DFT results

BiOF (Pnma) was studied in hybrid DFT (HSE06), where its theoretical least direct gap equals 4.66 eV. As measured, BiOF (P4/nmm) has a band gap of 3.93 eV (powder, diffuse reflectance).
LuCo2Ge2 (I4/mmm) was studied in DFT (r2SCAN), where its volume equals 15.0 Å³ per atom.
Within DFT (PBE), CrSO3 (Pnma) is found to have a largest atomic moment of 2.97 μB, a magnetisation of 0.00 T and a lead of parallel spins over the best other order of -33 meV per magnetic atom.
Within hybrid DFT (HSE06), PdSe2I6 (P-1) is found to have a theoretical band gap of 1.39 eV.
RbCaAlF6 (rubidium calcium aluminum fluoride) (F-43m) was studied in r²SCAN0, where its theoretical least direct gap equals 10.86 eV, its density equals 3.30 g/cm³ and its energy above competing phases equals 33 meV/atom.
Within r²SCAN+rVV10, NiVO3 (nickel vanadium oxide) (P-1) is found to have a density of 5.45 g/cm³.
Within DFT (PBEsol), Li3SbS4 (R3c) is found to have a volume of 21.1 Å³ per atom.
Within r²SCAN+U, AgFe2F3 (silver iron fluoride) (C2) is found to have a largest atomic moment of 3.34 μB, a magnetisation of 0.00 T and a lead of parallel spins over the best other order of -16 meV per magnetic atom.